{"formula": "Ga2AlInTe2S2", "sg": "Cm", "xc": "HSE06+D3(BJ)", "theoretical energy band gap [eV]": 1.41}
{"formula": "PrRh2Si2", "sg": "I4/mmm", "xc": "PBEsol+U+SOC", "theoretical energy band gap [eV]": 0.00, "lab value": "band gap 0 eV (ThCr2Si2-type body-centred tetragonal, metallic, no gap)"}
{"formula": "Sc4As3Se", "sg": "Pm-3m", "xc": "MS2", "theoretical energy band gap [eV]": 0.00}
{"formula": "Au2Ag8InSn", "sg": "P-1", "xc": "BLYP", "theoretical energy band gap [eV]": 0.00}